First-principles data

As measured, Cu2S (monoclinic low chalcocite, P21/c) has a smallest direct gap of 1.28 eV (nanostructure, film, UV-visible reflectance).
Q: What does B3PW91 give for Cu2S (Pn-3m) (-1.5% biaxial strain in the (001) plane)?
A: The calculated smallest direct gap is 2.638 eV.

Task: estimate the HSE06 hybrid DFT result for SnHfPb<sub>2</sub>O<sub>6</sub> (P4/mmm) (at 5 GPa).
Answer: calculated smallest direct gap 3.632 eV

Q: What does DFT (PBEsol) give for ordered Mg<sub>0.5</sub>Cd<sub>0.5</sub>S<sub>0.5</sub>Se<sub>0.5</sub> (Pmm2) (on the lattice of MgZnSSe)?
A: The calculated smallest direct gap is 1.807 eV.

When ZrO2 (monoclinic, P21/c) at ambient pressure is measured, the smallest direct gap is 5.3 eV (electron energy loss spectroscopy).
Q: What does HSE06@PBE give for cubic ZrO<sub>2</sub> (Fm-3m) (at 2.5 GPa)?
A: The calculated smallest direct gap is 5.647 eV.

Q: What does HSE06@PBE give for ordered Ge<sub>1.5</sub>Si<sub>1.5</sub>N<sub>4</sub> (R3) (+3% shear strain between [0001] and [11-20])?
A: The calculated smallest direct gap is 4.669 eV.

In experiments on GeSe (Pnma), the smallest direct gap is 1.15 eV (single crystal, room-temperature absorption).
Q: What does rev-vdW-DF2 give for rock-salt GeSe (Fm-3m) (remark: doubtful: the gap is so narrow that the bands may be crossed or inverted)?
A: The calculated smallest direct gap is 0.026 eV.

Measurements on unstrained CsPbCl1.5Br1.5 (alloy, Pnma) find a band gap of 2.72 eV.
Task: estimate the HSE06@PBE result for ordered CsPbCl<sub>1.5</sub>Br<sub>1.5</sub> (Pmmm) (+2.4% uniaxial strain along [010], other dimensions held).
Answer: calculated smallest direct gap 2.097 eV

Task: estimate the DFT (PBEsol) result for Zr<sub>2</sub>PbCaO<sub>6</sub> (Pmm2) (at 2.5 GPa).
Answer: calculated smallest direct gap 3.207 eV

Q: What does HSE03 give for CdMgHF<sub>3</sub> (Cmcm)?
A: The calculated smallest direct gap is 6.090 eV.

Q: What does WC give for LuYAl2O6 (P4/mmm) (at 4 GPa)?
A: The calculated smallest direct gap is 3.591 eV.

In experiments on TiSrO3 (cubic perovskite), the smallest direct gap is 3.75 eV (Γ-Γ).
Q: What does HSEsol give for TiSrO<sub>3</sub> (P4mm)?
A: The calculated smallest direct gap is 3.745 eV.

Task: estimate the PBE+D3 result for In2PAs (Cm) (remark: doubtful: the gap is so narrow that the bands may be crossed or inverted).
Answer: calculated smallest direct gap 0.097 eV

Task: estimate the PBE0@PBE result for Li2PbSiO4 (P3121).
Answer: calculated smallest direct gap 5.075 eV

Task: estimate the HSE06@PBE result for WNa<sub>2</sub>O<sub>4</sub> (Fd-3m) (+2.4% biaxial strain in the (001) plane).
Answer: calculated smallest direct gap 6.340 eV

Measurements on AgI (P63mc) find a band gap of 2.8 eV.
Q: What does PBE+D3 give for rock-salt AgI?
A: The calculated smallest direct gap is 2.443 eV.

Task: estimate the revPBE+SOC result for 2H-WTe<sub>2</sub>.
Answer: calculated smallest direct gap 0.733 eV